Simulation summary

| Crystal | Space group | Functional | Shear elastic modulus [GPa] | Elastic modulus (E) [GPa] | experiment |
|---|---|---|---|---|---|
| Co(NO3)2·2H2O | P2_1/c, No. 14 | r2SCAN+U+rVV10 | 18 | 44 | - |
| Li3Ca2Ni3N3 | P2/m | r2SCAN | 38 | 99 | - |
| Ca2NZn | Cmcm, No. 63 | r2SCAN | 15 | 40 | - |
| ordered V3Sn0.5Si0.5 | Pm-3, No. 200 | PBEsol | 56 | 153 | - |
| GaAl(PO4)2 | C2 | r2SCAN | 27 | 52 | - |
| D03 Fe3Si | - | r2SCAN | 49 | 136 | shear modulus 88 GPa (experimental value quoted from Rausch and Kayser), Young's modulus 228 GPa (experimental value quoted from Rausch and Kayser) |
| Sr4Hf3O10 | I4/mmm | r2SCAN | 91 | 228 | - |
| BaCuRh2 | R3m, No. 160 | r2SCAN | 30 | 79 | - |
| Sc2Se2Te | Fddd, No. 70 | r2SCAN+rVV10 | 32 | 79 | - |
| MgO10V4 | Amm2, No. 38 | r2SCAN+U | 24 | 65 | - |
| Cr2Ga6Zr3 | Pmmn, No. 59 | r2SCAN | 73 | 178 | - |
| AsCdInS | R3m, No. 160 | r2SCAN+rVV10 | 23 | 61 | - |
| O6ScV2 | Cm, No. 8 | r2SCAN+U | 36 | 100 | - |
| CsLaTe2 | R-3m | r2SCAN+rVV10 | 15 | 39 | - |
| perovskite NiO3Tm | Pnma, No. 62 | r2SCAN | 95 | 247 | - |
| CoSeO4·5H2O | P-1, No. 2 | r2SCAN+rVV10 | 17 | 45 | - |
| CdHg2Se2Te | Cmc2_1, No. 36 | r2SCAN+rVV10 | 13 | 35 | - |
| InSb2Se3 | P-3m1, No. 164 | r2SCAN+rVV10 | 11 | 30 | - |
| cubic Bi2Pt | - | r2SCAN | 33 | 90 | - |
| C6H7O2N3 | P2_12_12_1, No. 19 | r2SCAN+D4 | 9 | 23 | - |
| CaF6Sn | Fm-3m, No. 225 | r2SCAN+rVV10 | 25 | 67 | - |
| F6NaScTl2 | Fm-3m, No. 225 | r2SCAN | 23 | 60 | - |
| Ag2CaTe2 | P-3m1, No. 164 | r2SCAN | 16 | 42 | - |
| kagome Fe3Sn2 | R-3m | r2SCAN | 43 | 110 | - |